At the HSE06 level, Sc₂PtCu₂ (I4/mmm) shows a theoretical band gap of 0.0 eV.

According to r2SCAN, Sc₆Ru₃Rh₂ (Immm) has a density of states within about 0.4 eV of the Fermi level of 0.546 states/eV per atom.

In the lab, NiSeTe (kitkaite, P-3m1) shows a density of 7.19 g/cm³ (from lattice constants, X-ray). According to r2SCAN, NiSeTe (P2₁3) has a density of 7.542 g/cm³, a mean distance to the nearest neighbour of 2.536 Å, a lattice constant a of 6.159 Å and a mean distance from the Te site to its 4 nearest neighbours of 2.624 Å.

According to HSE03, Sn₂N₂Se (P6₃/mmc) has a theoretical band gap of 0.0 eV.

At the SevenNet-0 (machine-learned potential) level, V₂TaIr₉ (P4/mmm) shows a lowest optical phonon at the zone centre (negative if imaginary) of 54.07 cm⁻¹.

In the lab, UAu2Si2 (I4/mmm) shows an ordered moment of 0.9 μB (tetragonal ThCr2Si2 type, single crystal, for U, 2 K, single-crystal neutron diffraction with bulk magnetization). According to v2-sregTM, UAu₂Si₂ (I4/mmm) has a density of states within about 0.4 eV of the Fermi level of 0.990 states/eV per atom and a largest spin moment on one atom of 2.485 μB.

At the HSE06 level, Au₂HgSiSeTe₃ (P1) shows a theoretical smallest direct gap of 0.624 eV.

According to r2SCAN, La₂Pd₄P₃ (I4̄m2) has a formation energy of -1.2 eV per atom.